Calculated properties

formula, symmetry, functional, V/N [Å³/atom], experiment
behierite (TaBO4), -, r²SCAN, 8.8, volume = 8.82 Å³/atom (diffraction)
CaB2C4, I4/mmm, r²SCAN, 7.5, -
ZnMnPN3, P21, r2SCAN+rVV10, 10.7, -
Ta2WMo3P2, C2, GGA-PBEsol, 14.8, -
Nb9Se, Cmcm, r²SCAN, 17.9, -
Au2HgIn2Sn, R3m, r²SCAN, 24.1, -
Fe2O(SO4)F2, Ima2, GGA-PBE, 16.1, -
CaFeO(BO3), Cm, r²SCAN, 11.1, -